DFT (PBE) run on orthorhombic GaAl₂Sb₃ (#44), under uniaxial strain of -2% in the [010] direction finished: lattice constant a = 4.412 Å, lattice constant b = 12.95 Å, lattice constant c = 6.272 Å, density = 4.533 g/cm³, mean distance to the nearest neighbour = 2.678 Å, shortest distance from Ga to its first shell of neighbours = 2.675 Å
DFT (PBE) run on rhombohedral CuScO₂, pressurized to 6 GPa finished: lattice constant a = 3.162 Å, lattice constant c = 17.56 Å, density = 4.603 g/cm³, mean distance to the nearest neighbour = 1.986 Å; vs experiment: CuScO2 (3-layer polytype, R-3m) at ambient pressure: a = 3.216, c = 17.089 Å (diffraction)
DFT-LDA run on cubic Mo₂Co (#225), pressurized to 6 GPa finished: lattice constant a = 5.589 Å, density = 9.543 g/cm³, mean distance to the nearest neighbour = 2.420 Å, shortest distance from Mo to its first shell of neighbours = 2.420 Å, longest distance from Mo to its first shell of neighbours = 2.420 Å, change in volume = -2.332 %
DFT (PBE) run on monoclinic FeTeS (#14), under uniaxial strain of -1% in the [010] direction finished: lattice constant a = 5.895 Å, lattice constant b = 5.867 Å, lattice constant c = 5.980 Å, density = 6.944 g/cm³, mean distance to the nearest neighbour = 2.396 Å, shortest distance from Te to its first shell of neighbours = 2.453 Å